DFT results

TPSS run on rhombohedral Al6BP7 [R3m] (remark: doubtful: it includes the strain energy of another functional's geometry) finished: ΔHf = -0.49 eV/atom
PBEsol run on ScVO4 [Cmcm] finished: calculated bandgap energy = 3.01 eV [lab value: ScVO4 (I41/amd): optical gap = 3.49 eV (77 K, lowest band of the luminescence excitation spectrum)]
LDA run on orthorhombic W3VSe4Te4 [Pmm2] finished: DOS within ~0.4 eV of EF = 0.320 states/eV per atom
r2SCAN run on triclinic Ba4Ge2SeS7 [P1], at the lattice parameters of Ba4Si2SeS7 finished: softest optical mode frequency at q = 0 (negative if unstable) = 49.02 cm^-1, mean high-frequency relative permittivity = 4.801, direction-averaged n(0) = 2.191
PET-OMat-S (machine-learned potential) run on tetragonal Li4IrCu [I422] finished: softest optical mode frequency at q = 0 (negative if unstable) = 45.97 cm^-1
PET-OMat-S (machine-learned potential) run on orthorhombic Cr4Pd [Fmmm], at the lattice parameters of V4Pd finished: softest optical mode frequency at q = 0 (negative if unstable) = -84.01 cm^-1
optB88-vdW+U run on monoclinic AgMgInS3 [Cm] finished: electron effective mass m* = 0.16 m_0
PET-OMat-S (machine-learned potential) run on cubic V2MoCr [F-43m], (001) plane strained biaxially by +1.5% finished: strain energy = 6.270 meV/atom, mean in-plane stress σ∥ (positive = tensile) = 4.927 GPa
HSEsol run on trigonal Ca2YS3 [P-3m1] finished: calculated bandgap energy = 0.00 eV
HSE06 run on tetragonal LaW2Al4 [I4/mmm] (remark: without LO-TO splitting) finished: maximum zone-center phonon frequency (no LO-TO splitting) = 372 cm^-1
PBEsol run on rhombohedral Mg4Au2In [R-3m] finished: bulk modulus = 63 GPa
r2SCAN run on trigonal RbIrSe2 [P-3m1] (remark: without LO-TO splitting) finished: maximum zone-center phonon frequency (no LO-TO splitting) = 213 cm^-1